First-principles data

Mg2P2Se6 (R-3); r2SCAN+rVV10; volume: 24 Å³/atom [lab value: volume 23.91 Å³/atom (diffraction)]
Hf5Ge2N4 (P-6m2); r2SCAN; volume: 14 Å³/atom
BiSeI (P-3m1); rev-vdW-DF2; volume: 34 Å³/atom [lab value: BiSeI (Pnma): volume 32.34 Å³/atom (293 K, diffraction)]
K2Mo3O10 (Pnma); r2SCAN; volume: 15 Å³/atom [lab value: K2Mo3O10 (C2/c): volume 16.02 Å³/atom (diffraction)]